ordered Sn0.25Ge0.75I2 (R-3m, no. 166), isolated sheet, 1-layer by PBE0@PBE -> computed band-gap energy 3.30 eV
1T-PtSe2, isolated sheet, thickness of 2 layers by DFT-PBE -> computed band-gap energy 0.21 eV; vs measured: PtSe2 (layered 1T, P-3m1): band gap = 0.6 eV (few layers, 2 layers, scanning tunneling spectroscopy)
InGaSTe(100) slab (Pmn2_1, no. 31), film thickness 4.1 Å by DFT-PBEsol (remark: doubtful) -> computed band-gap energy 0.53 eV
MgO (Fm-3m), (110) surface, 9.0 Å film by HSE06@PBE -> computed band-gap energy 3.62 eV; vs measured: bulk MgO (Fm-3m): band gap = 7.8 eV
tetragonal zircon BiVO4 (I41/amd) by HSEsol -> computed band-gap energy 3.68 eV
CsRb5Au2Ge8 (Pmm2, no. 25) by DFT-r2SCAN -> computed band-gap energy 1.03 eV
ordered Hf0.5Ti0.5O2 (I-4m2, no. 119) by rSCAN -> computed band-gap energy 2.67 eV; vs measured: Hf0.5Ti0.5O2 (orthorhombic, Pbcn): optical gap = 3.42 eV (film, annealed, indirect allowed transition, XPS Hf:Ti 0.38:0.62, optical absorption)
ZrTiO4 (P2/c) by DFT-HSE06 -> computed band-gap energy 4.41 eV; vs measured: ZrTiO4 (alloy, Pbcn): band gap = 3.65 eV (diffuse reflectance at room temperature)
Ge2Si3 (C2/m), (001) surface, 16.0 Å film, hydrogen-capped by PBE0@PBE -> computed band-gap energy 2.16 eV
SnBiSbTe4 (R3m), sheet, 2 layers by r²SCAN+rVV10 -> computed band-gap energy 0.57 eV
SrRu2As2(100) slab (I4/mmm, no. 139), film thickness 4.2 Å by DFT (LDA) -> computed band-gap energy 0.00 eV; vs measured: bulk SrRu2As2 (I4/mmm): band gap = 0 eV (a metal, no gap)
diamond cubic Si (Fd-3m, no. 227) by HSE06@PBE -> computed band-gap energy 1.13 eV; vs measured: band gap = 1.1 eV (bulk)
Sc3GaO6 (R3, no. 146) by HSEsol -> computed band-gap energy 5.91 eV
ordered In0.5Ga0.5As (P3m1, no. 156) by r²SCAN+D3(BJ) -> computed band-gap energy 0.00 eV; vs measured: In0.5Ga0.5As (alloy, F-43m): band gap = 0.75 eV
Cs2Se3(100) slab (Cmc2_1, no. 36), film thickness 12.2 Å by DFT-PBEsol -> computed band-gap energy 0.84 eV
Zr2RuPtNi2Si4 (C222) by DFT-r2SCAN -> computed band-gap energy 0.00 eV
bcc Fe (Im-3m), (001) surface, 4.2 Å film by PW91 -> computed band-gap energy 0.00 eV; vs measured: bulk Fe (Im-3m): band gap = 0 eV (a metal, no gap)
Zr4Nb2SiCN4 (Cm, no. 8) by DFT-r2SCAN -> computed band-gap energy 0.00 eV
SnPtS2Se2 (Pm, no. 6), isolated sheet, 1-layer by PBE+D3(BJ) -> computed band-gap energy 0.85 eV
GeTiO4 (P-42_1m, no. 113) by rSCAN -> computed band-gap energy 1.89 eV
TaN, thin (10-10)-oriented layer, film thickness ~8 Å by DFT-r2SCAN -> computed band-gap energy 0.00 eV
scheelite-type HfGeO4(001) slab, film thickness 5.2 Å by HSE06@PBE -> computed band-gap energy 5.30 eV
CoPd(10-10) slab (P6_3/mmc, no. 194), film thickness 4.6 Å by DFT-PBEsol -> computed band-gap energy 0.00 eV; vs measured: bulk Pd0.5Co0.5 (alloy): band gap = 0 eV (metallic, no gap)
NbSiAs (P4/nmm), (100) surface, 7.0 Å film by DFT-r2SCAN -> computed band-gap energy 0.00 eV; vs measured: bulk NbSiAs (P4/nmm): band gap = 0 eV (a metal, no gap)